Computed values

formula & space group & system & measured & functional & theoretical minimum direct band gap [eV] \\
\hline
ZrSi$_2$N$_4$ & Cc & - & - & PBE & 1.942 \\
rutile hafnium dioxide & - & - & HfO2 (monoclinic, P21/c): smallest direct gap 5.61 eV (powder, 300 K, diffuse reflectance) & PBE & 4.061 \\
CsCl-type thallous bromide & - & at the lattice parameters of TlI & unstrained TlBr (Pm-3m): smallest direct gap 3.05 eV (optical) & LDA & 1.771 \\
SnHg$_4$GeSe$_8$ & C2 & under uniaxial strain of +3.6% in the [010] direction & - & HSE06@PBE & 0.984 \\
rutile stannic oxide & P4$_2$/mnm & - & band gap 3.6 eV (bulk) & revTPSS & 0.860 \\
yttrium indium nitride (Y$_2$InN$_3$) & P$\bar{3}$m1 & - & - & PBE & 0.960 \\
Si$_2$GeO$_6$ & C2 & (001) plane strained biaxially by +0.75% & - & HSE06@PBE & 6.629 \\
AlGaBN$_3$ & P3m1 & under 10 GPa pressure & - & HSE06 & 5.027 \\
indium gallium selenide (InGaSe$_2$) & R3m & at the lattice parameters of InGaS$_2$ & - & r2SCAN+D3(BJ) & 1.484 \\
MgS & P3m1 & +2% biaxial strain in the (0001) plane & - & HSE06@PBE & 4.083 \\
MgZnO2 & P-4m2 & - & MgZnO2 (alloy, P63mc): band gap 4.5 eV (film) & HSE06@PBE & 3.597 \\
magnesium silver chloride (MgAg$_6$Cl$_8$) & Fm$\bar{3}$m & (110) plane strained biaxially by -0.8% & - & PBE0@PBE & 3.369 \\